Simulation summary

When S2 Te1 Y2 (space group No. 71) is calculated with r2SCAN+rVV10, the V/N is 30 A^3/atom.
We ran r2SCAN+rVV10 on mercury zinc telluride (Hg2ZnTe3) (space group No. 9) and found that its V/N is 32 A^3/atom.
We ran r²SCAN on the Ti-Sn compound Ti2Sn3 (space group No. 64) and found that its V/N is 21 A^3/atom.
We ran r²SCAN on the Fe-Sn compound Fe3Sn4 (space group No. 12) and found that its V/N is 19 A^3/atom.
We ran r²SCAN on SrAg3Sb2 (space group P-3m1) and found that its V/N is 25 A^3/atom.
We ran r2SCAN+rVV10 on K2NaCl3 (space group P-3m1) and found that its V/N is 27 A^3/atom.
When lithium zinc indium selenide (LiZn2InSe4) (space group No. 121) is calculated with r2SCAN+rVV10, the V/N is 24 A^3/atom.
We ran r²SCAN on LaThH4 (space group P4/mmm) and found that its V/N is 14 A^3/atom.
When strontium magnesium hydride (Sr2MgH6) (space group No. 164) is calculated with r²SCAN, the V/N is 12 A^3/atom.
When cervantite (antimony dioxide) is calculated with r²SCAN, the V/N is 13 A^3/atom. In experiments on SbO2 (Pna21), the volume is 12.83 Å³/atom (diffraction).
When K4BaNb5O15 (space group C2/m) is calculated with r²SCAN, the V/N is 13 A^3/atom.
We ran r²SCAN on the Pd-Au-Sn compound Pd5Au2Sn (space group No. 139) and found that its V/N is 16 A^3/atom.